Calculated properties

Ni4PtFeMn4 (space group P4mm)
functional: HSE06 hybrid DFT
DOS within ~0.2 eV of EF: 0.189 states/eV per atom
spin polarisation in the vicinity of the Fermi level: 23.50 %
maximum site-projected spin moment: 4.068 Bohr magnetons

C13H12N2O2 (space group P-1), biaxially strained by +0.8% in the (001) plane
functional: r2SCAN+D4
volume: 9.4 A^3/atom
experiment: unstrained C13H12N2O2 (P-1): volume 10.06 Å³/atom (298 K, diffraction)

C6H2B2Cl2Se4 (space group P-1), -3% (001) biaxial strain, out-of-plane dimension fixed
functional: BEEF-vdW
remark: doubtful
orientationally averaged effective hole mass (harmonic average): 2.296 m0

MgCdBe2Se4 (space group P3m1)
functional: r2SCAN meta-GGA
compression modulus: 60 GPa

Mg2SiGeO6 (space group P1), +1.5% uniaxial strain along [001]
functional: DFT (PBEsol)
remark: doubtful: it relaxed to a cell whose proportions differ from the given one's by over 8%
theoretical smallest valence-to-conduction band gap at the same k-point: 0.742 eV

nickel hexathiohypodiphosphate (space group C2/m)
functional: r2SCAN+rVV10
maximum site-projected spin moment: 1.356 Bohr magnetons
experiment: ordered moment 1.05 μB (for Ni, by neutron diffraction)

Cd2RbKSb2Cl12 (space group C2)
functional: DFT-LDA
remark: doubtful: it includes the strain energy of another functional's geometry
E_f: -1.50 eV atom⁻¹

Ge2Bi2Te5 (space group P1), P1 ordered phase, 44% dissimilar pairs
functional: HSE06 hybrid DFT
energy relative to the Cm ordering: -2.834 meV/atom

Ru2DyBP (space group Cmcm), biaxially strained by -1.5% in the (001) plane
functional: DFT (PBEsol)
length of lattice vector a: 3.759 Å
unit cell dimension b: 10.80 Å
length of lattice vector c: 7.093 Å
mass per unit volume: 9.373 g/cm3
average nearest-neighbour interatomic distance: 2.149 Å
shortest center-to-vertex distance in the Ru coordination polyhedron: 1.904 Å

Y4AsN2Se (space group P2/m)
functional: r2SCAN+SOC
DOS within ~0.2 eV of EF: 0.241 states/eV per atom

C6H6N2O4S (space group Cc)
functional: rVV10
remark: doubtful
average electron effective mass: 6.25 m0

Ru3WZr2Si3 (space group Amm2), biaxially strained by +3% in the (001) plane
functional: DFT (PBEsol)
DOS within ~0.2 eV of EF: 0.621 states/eV per atom
strain energy: 27.71 meV/atom
mean biaxial stress (tension positive): 9.323 GPa